Simulation summary

When VIrAl$_2$ (space group No. 225) is calculated with LDA (remark: without LO-TO splitting), the ω$_{max}$(Γ) is 341 cm-1.
When a free-standing 2D crystal of WSeTe (space group No. 12) (4-layer) is calculated with HLE17, the calculated VBM–CBM gap is 0.0 eV.
When a Ge atom occupying an As lattice site (6-fold site) in BaAs$_2$O$_6$ (space group No. 15) (1/8 substitution) is calculated with vdW-DF-C09 (remark: doubtful: it includes the strain energy of another functional's geometry), the energy of substitution is -0.1 eV.
We ran PBEsol on a (010)-oriented YWB$_4$ surface (space group No. 55) (11.6 Å slab) and found that its work function is 4.4 eV.
We ran r²SCAN on the neutral Cd self-interstitial in Ra$_2$CdBi$_2$ (space group No. 72) (vs. pure elements, 30 atoms/cell) and found that its formation energy is 1.0 eV.
We ran PBEsol on a thin (100)-oriented layer of Ba$_6$CaMg (approximately 10 Å in thickness, {110}-oriented in the parent tetragonal frame, lithium in place of the outermost calcium) and found that its average nearest-neighbor distance is 3.821 angstrom, its distance between the outermost atomic planes is 6.523 angstrom and its substituent–host NN distance in the slab is 3.665 angstrom.
When the (10-10) surface of Sc4IrCu2Zn (space group R-3m) (4.0 Å film) is calculated with MACE-MPA-0 (machine-learned potential), the surface energy is 1.3 J/m2.
We ran PBEsol on Ba$_3$Mg$_6$Pt$_3$Ag$_2$Au (space group No. 42) and found that its volume is 24 A^3/atom.
We ran HSE06 on a neutral Mg-on-Au antisite in MgSc2Au (space group P4/mmm) (32-atom cell, from the pure elements) (remark: doubtful: it includes the strain energy of another functional's geometry) and found that its formation energy is 1.9 eV.
We ran SevenNet-0 (machine-learned potential) on a neutral Mo antisite on the vanadium site in V$_2$WMoS$_8$ (space group No. 187) (vs. pure elements, 36 atoms/cell) (remark: doubtful: it includes the strain energy of another functional's geometry) and found that its formation energy is -0.1 eV.
We ran HSE06 on TaNi4P2 (space group P42/mnm) (remark: doubtful: it includes the strain energy of another functional's geometry) and found that its formation enthalpy is -0.6 eV/atom.
When Mn substituting for Co in Ti3IrCo2 (space group P4/mmm) (1 in 8) is calculated with r²SCAN (remark: doubtful), the net spin magnetic moment per cell is 8.363 Bohr magnetons.
We ran HSE06 on the (010) surface of Ti5FeN6 (space group C2/m) (13.4 Å film) (remark: not the ground state) and found that its work function is 3.2 eV.
We ran HSE06 on a Pd atom occupying an Ag lattice site in SrAgSi (space group No. 119) (1/10 substitution) and found that its energy of substitution is -1.2 eV.
When a (10$\bar{1}$0)-oriented Ag$_2$PbMnCl$_6$ surface (space group No. 148) (7.7 Å slab) is calculated with HSE06, the net spin moment is 0.5 Bohr magnetons per atom.
When Ir2Sb2SeS (space group P21) is calculated with r²SCAN (remark: doubtful), the average electron effective mass is 0.47 mₑ.
We ran r²SCAN on the (110) surface of V3W (space group Fm-3m) (8.5 Å film) and found that its work function is 4.8 eV.
When the (001) surface of SrSeO$_4$ (strontium selenate) (space group No. 88) (6.1 Å slab) is calculated with HSE06, the E$_{vac}$ − E$_{VBM}$ is 8.4 eV.
We ran r2SCAN+rVV10 on neutral H in an interstitial position in Na$_2$SrPbCl$_6$ (space group No. 146) (cell size N$_{atoms}$ = 40) and found that its net spin magnetic moment per cell is 1 Bohr magnetons and its largest on-site spin moment is 0.343 Bohr magnetons.
We ran rev-vdW-DF2 on a Zn atom occupying an Au lattice site (6-fold site) in Au$_7$InSn$_2$Sb$_2$ (space group No. 69) (1/14 substitution) (remark: doubtful: it includes the strain energy of another functional's geometry) and found that its energy of substitution is 0.2 eV.
When a B atom occupying a Se lattice site in Ta$_2$Se (space group No. 129) (1/8 substitution) is calculated with r2SCAN+rVV10, the lattice parameter a is 3.339 angstrom, the c-axis length is 9.849 angstrom, the ⟨d⟩ from the doped site to its 5 NNs is 2.309 angstrom and the change in average atomic volume is -3.051 %.
When a neutral Bi antisite on the Ti site in Hf$_3$TiBi$_4$ (space group No. 59) (cell size N$_{atoms}$ = 32) is calculated with r2SCAN+D3(BJ)-ATM, the mean density of states in a window of roughly ±0.4 eV centred on E$_F$ is 0.620 states/eV per atom.
When a (100)-oriented Cd$_3$Zn$_2$Te$_5$ surface (space group No. 119) (8.9 Å slab) is calculated with HISS, the calculated minimum direct energy gap is 2.595 eV. Measurements on Zn0.40Cd0.60Te (alloy, F-43m) find a band gap of 1.84 eV (film, 4.5 K, exciton photoluminescence plus binding energy).
We ran r²SCAN on Zn2SnGeP4 (space group I-4) and found that its calculated maximum gap around the Fermi energy is 1.400 eV and its calculated HOMO-LUMO gap is 1.400 eV.
We ran PBEsol on a thin (11$\bar{2}$0)-oriented layer of TiAuAl (~11 Å thick, outermost Al replaced by Ga) and found that its mean density of states in a window of roughly ±0.2 eV centred on E$_F$ is 1.014 states/eV per atom, its spin polarization near E$_F$ is 1.57 % and its largest on-site spin moment is 0.171 Bohr magnetons.
When Pb substituting for Bi in BiIn3Se6 (space group P21/m) (1 in 4) is calculated with SCAN+rVV10, the calculated maximum gap around the Fermi energy is 1.241 eV and the calculated HOMO-LUMO gap is 0.000 eV.
When a (110)-oriented IrRh$_4$Al$_5$ surface (space group No. 123) (8.4 Å slab) is calculated with r²SCAN, the average nearest-neighbor distance is 2.531 angstrom, the separation of the film's two opposite outermost atomic planes is 6.535 angstrom and the shortest nearest-neighbor distance is 2.486 angstrom.
We ran PBEsol on a Li atom occupying a Cu lattice site in ZrCuSi (space group No. 62) (1/8 substitution) and found that its mean density of states in a window of roughly ±0.4 eV centred on E$_F$ is 0.446 states/eV per atom.
When a (100)-oriented Zr$_2$CSi surface (space group No. 31) (8.0 Å slab) is calculated with r²SCAN, the work function is 2.9 eV.
When a Cl atom occupying a C lattice site (site 2 of 2) in HfNb$_2$Ti$_3$C$_6$ (space group No. 12) (1/18 substitution) is calculated with LDA, the mean density of states in a window of roughly ±0.4 eV centred on E$_F$ is 0.290 states/eV per atom.
We ran r²SCAN on a neutral missing As atom in a sheet of Te$_2$As$_2$Se (cell size N$_{atoms}$ = 60) (remark: doubtful: the cells may differ in a second way, such as a distortion that only some of them made, so their differences needn't come from the stated change) and found that its calculated maximum gap around the Fermi energy is 1.139 eV.
We ran r2SCAN+rVV10 on In$_3$AlN$_2$As$_2$ (space group No. 8) and found that its calculated VBM–CBM gap is 0.0 eV.